DFT results

Cu2 H2 Th1 (P6/mmm, hexagonal), neutral thorium vacancy, pure-element reservoirs, 30-atom supercell
functional: r²SCAN+SOC
remark: doubtful: it includes the strain energy of another functional's geometry
defect formation enthalpy ΔH$_{f}$: 4.51 eV

ordered Ge$_{2.5}$Si$_{0.5}$N$_{4}$ (#216)
functional: DFT (PBEsol)
polycrystalline shear modulus in the Voigt-Reuss-Hill approximation: 181.9 GPa
Young's modulus (Voigt–Reuss–Hill average): 441.4 GPa
elastic stiffness coefficient c$_{11}$: 422.4 GPa
elastic stiffness coefficient c$_{12}$: 173.6 GPa

Cu$_{2}$Au (#164), neutral Cu$_\text{Au}$, simulation box of 27 atoms
functional: DFT (PBE)
electronic density of states near the Fermi level (within about 0.4 eV): 0.325 states/eV per atom

ordered In$_{0.5}$Ga$_{0.5}$Se$_{0.5}$Te$_{0.5}$ (#156), I$_\text{Te}$ (next to 3 Ga), 1/8 substitution
functional: PBE+D3(BJ)
remark: doubtful
c lattice constant: 16.68 Å

InAl2GaO6 (R3), neutral Al vacancy (site 2 of 2), 40-atom cell, from the pure elements
functional: DFT (PBE)
defect formation enthalpy ΔH$_{f}$: 11.49 eV

MoCrSi2 (P21), (001) surface, 4.7 Å film
functional: r²SCAN+rVV10
electronic density of states near the Fermi level (within about 0.2 eV): 0.794 states/eV per atom

antifluorite SnMg$_{2}$ (#225)
functional: SevenNet-0 (machine-learned potential)
mean atomic volume: 26.4 Å3/atom
measured: volume = 25.73 Å³/atom (diffraction)

rhombohedral graphite (C) (R-3m)
functional: rev-vdW-DF2
mean atomic volume: 8.7 Å3/atom
measured: volume = 8.74 Å³/atom (diffraction)